Calculated properties

niobium pentoxide in I4mm
functional: r2SCAN
atomic volume: 14.2 Å³ per atom
observed: Nb2O5 (C2/c): volume 11.91 Å³/atom (diffraction)

Hf3Pt2CuInSn2 in P3m1
functional: r2SCAN
enthalpy of formation: -0.79 eV atom⁻¹

Cs2Mg8SbAs5 in P4/mmm
functional: r2SCAN
calculated E_gap: 1.30 eV

(2 2 1) TmRu surface in Pm-3m
functional: r2SCAN
γ_surf: 1.94 J m⁻²

Ag6VCl8 in Fm-3m
functional: r²SCAN+rVV10
atomic volume: 21.9 Å³ per atom

YAgF4 in P3
functional: an optimally tuned hybrid with spin-orbit coupling
calculated E_gap: 7.34 eV

(2 3 0) lithium orthotantalate surface in Pmn21
functional: r2SCAN
γ_surf: 0.57 J m⁻²

Ba2FeO3I in P4/nmm
functional: harmonic phonons (r²SCAN+rVV10, with PBEsol+U's Born charges)
r2SCAN-calculated lowest optical vibrational frequency at Γ (minus sign for imaginary modes): 30 cm^-1
maximum Γ-point phonon frequency ω_max (r²SCAN, no non-analytic term correction): 607 cm^-1
lowest phonon frequency at cell-doubling wave vectors from r2SCAN (negative values denote imaginary modes): 13 cm^-1
wavenumber of the largest imaginary mode at the r²SCAN level (written as negative, 0 if absent): 0 cm^-1
upper limit of the r2SCAN phonon spectrum: 643 cm^-1
mode-averaged phonon frequency ω_avg from the r2SCAN meta-GGA: 220 cm^-1

CuHg2BS4 in I-4
functional: r2SCAN
atomic volume: 19.2 Å³ per atom

LaPd2Sn in Pmma
functional: r2SCAN
magnetic moment per atom: 0.00 μ_B/atom

BiW2Se4Br3 in P312
functional: HSE06
calculated smallest direct gap: 1.79 eV

CaBiO2Cl in I4mm
functional: r²SCAN+rVV10
degree of cancellation of the positive thermal expansivity contribution by negative-γ phonon modes at T = 300 K (r2SCAN meta-GGA): 0.00 %
minimum principal CTE α_min at 300 K (r2SCAN): 13.9 10⁻⁶/K
largest principal value of the r²SCAN thermal expansion tensor at 300 K: 29.9 10⁻⁶/K

(1 0 -1) BiAlSn6O16 surface in C2/m, on: anion
functional: r2SCAN
ΔE_ads (CH3, anion site): -1.75 eV

FeCo2NiPt2 in Cmmm
functional: r2SCAN
bulk modulus: 214 GPa

HfPd2Zn in Fm-3m
functional: r2SCAN
magnetic moment per atom: 0.00 μ_B/atom

(1 1 0) TaNb surface in P42/mmc
functional: r2SCAN
γ_surf: 2.49 J m⁻²